Compound; Space group; System; Method; Remark; Result; experimental value
Ni6GaSn; P-6m2, No. 187; (0001) biaxial strain, ε∥ = +3.6%, ε⊥ = 0; LDA; doubtful; density of states within about 0.2 eV of the Fermi level 0.745 states/eV per atom; -
orthorhombic ZnSiN2; Pna21, No. 33; -; PBEsol; -; "lattice constant a 5.240 Å; lattice constant b 6.241 Å; lattice constant c 5.029 Å; density 4.906 g/cm³; mean distance to the nearest neighbour 1.815 Å; shortest distance from Zn to its first shell of neighbours 2.022 Å"; a = 5.246, b = 6.28, c = 5.022 Å (powder XRD, on the paper's own axes)
Co9PtNi2; P4/mmm, No. 123; -; PBEsol; -; magnetic moment 1.38 μB/atom; -
GaSbSeTe2; -; sheet; HSE06@PBE; doubtful; computed smallest direct gap 1.127 eV; -
CuAu-ordered InGaSb2; -; -; PBEsol; -; "lattice constant a 4.463 Å; lattice constant c 6.334 Å; density 5.633 g/cm³; mean distance to the nearest neighbour 2.706 Å"; -
TaSTe; -; atomically thin sheet, in-plane εxx = εyy = +2%; PBE; without LO-TO splitting; highest zone-center phonon 307 cm-1; -
SrBiCuSe3; Cmcm, No. 63; -; SevenNet-l3i5 (machine-learned potential); -; lowest optical phonon at the zone centre (negative if imaginary) 31.04 cm⁻¹; -
KBiTe2; R-3m, No. 166; -; PBE; doubtful; static dielectric constant 33.7; -
open-framework Si (Si24); -; -; PBE; doubtful: it includes the strain energy of another functional's geometry; energy relative to the diamond structure 90.46 meV/atom; -
monoclinic ZrO2; P21/c; +2.25% biaxial strain in the (001) plane, other dimensions held; AM05; -; electron effective mass 1.77 m_e; -
Sr2ScNbO6; Amm2, No. 38; (010) in-plane biaxial strain of -3%; WC; -; "energy relative to the unstrained cell 23.69 meV/atom; mean in-plane stress, positive in tension -9.897 GPa"; -
In3GaP4; P-43m, No. 215; fixed In3GaAs4 cell; SevenNet-0 (machine-learned potential); -; "shear modulus (Hill average) 27.26 GPa; Young's modulus (Hill average) 64.18 GPa; elastic constant C11 65.92 GPa; elastic constant C12 16.73 GPa; elastic constant C44 29.20 GPa; Poisson's ratio (Hill average) 0.177"; -
MnP-type PtSi; -; shear strain of +4.5% between the [001] and [100] directions; r²SCAN; -; density of states within about 0.2 eV of the Fermi level 0.222 states/eV per atom; -
PbGeSi4N8; F-43m, No. 216; -; PBEsol; -; "elastic constant C44 227.7 GPa; Poisson's ratio (Hill average) 0.235; longitudinal speed of sound in a polycrystal 8.582 km/s; transverse speed of sound in a polycrystal 5.052 km/s; elastic Debye temperature 784.9 K"; -
Sc6Se2Te7; C2/m, No. 12; -; rev-vdW-DF2; -; hole mass (harmonic mean over directions) 0.255 m_e; -
Nd2VCrO6; P4/mmm, No. 123; -; SevenNet-l3i5 (machine-learned potential); -; lowest optical phonon at the zone centre (negative if imaginary) -97.06 cm⁻¹; -
monoclinic TiO; C2/m, No. 12; (001) biaxial strain, ε∥ = -3%, ε⊥ = 0; GFN1-xTB (tight binding); doubtful: it relaxed to a cell whose proportions differ from the given one's by over 8%; "density of states within about 0.2 eV of the Fermi level 1.180 states/eV per atom; energy relative to the unstrained cell 20.59 meV/atom; mean in-plane stress, positive in tension -11.79 GPa"; -
ε-FeSi; P213; at 12 GPa; PBE; -; lowest optical phonon at the zone centre (negative if imaginary) 219.9 cm⁻¹; -
CuPt-ordered GaAlAs2; R3m; +1.5% uniaxial strain along [0001], other dimensions held; PBEsol; -; "hole mass (harmonic mean over directions) 0.127 m_e; energy relative to the unstrained cell 2.193 meV/atom; uniaxial stress, positive in tension 2.052 GPa"; -
Co2AlNi; Pmmm; -; PBE; -; lowest optical phonon at the zone centre (negative if imaginary) 161.5 cm⁻¹; -
Ge2Mn2O5; P-3m1, No. 164; -; rev-vdW-DF2; -; magnetic moment 0.63 μB/atom; -
Pb2ZrTiO6; Pmm2; -; PBE; doubtful; electron effective mass 1.05 m_e; -
TaMoS4; P-6m2, No. 187; (0001) in-plane biaxial strain of -1.5%; PBE+D3(BJ); -; "density of states within about 0.2 eV of the Fermi level 0.385 states/eV per atom; energy relative to the unstrained cell 7.436 meV/atom; mean in-plane stress, positive in tension -4.309 GPa"; -
SnGe; F-43m, No. 216; -; GFN1-xTB (tight binding); -; volume 28.3 Å³/atom; -
AlB2-type ZrB2; P6/mmm; +2.4% uniaxial strain along [11-20]; r²SCAN; -; lowest optical phonon at the zone centre (negative if imaginary) 437.7 cm⁻¹; -
ZnHgSeTe; P3m1, No. 156; -; PBE; -; formation energy -0.42 eV/atom; -
cubic RbCdF3; Pm-3m, No. 221; -; PBEsol; -; electron effective mass 0.42 m_e; -
CuSbSe2; R3m, No. 160; -; PBE+D3; -; density of states within about 0.2 eV of the Fermi level 0.423 states/eV per atom; -
SnSi7C8; P3m1, No. 156; -; GFN1-xTB (tight binding); -; "hole mass (harmonic mean over directions) 1.241 m_e; shear modulus (Hill average) 125.9 GPa; Young's modulus (Hill average) 312.6 GPa; elastic constant C11 397.0 GPa; elastic constant C12 126.9 GPa"; -
3C-SiC; F-43m, No. 216; -; B3LYP; -; computed band gap 2.99 eV; band gap 2.3 eV
MgCr2O4; Fd-3m; -2.4% uniaxial strain along [111]; PBEsol; not the ground state; volume 10.2 Å³/atom; unstrained MgCr2O4 (Fd-3m): volume 10.33 Å³/atom (diffraction)
Mg2InGa3O8; R-3m, No. 166; (0001) in-plane biaxial strain of -0.8%; PBEsol; -; "lattice constant a 5.928 Å; lattice constant c 15.07 Å; density 5.436 g/cm³; mean distance to the nearest neighbour 1.996 Å; shortest distance from Ga to its first shell of neighbours 1.996 Å; longest distance from Ga to its first shell of neighbours 2.041 Å"; -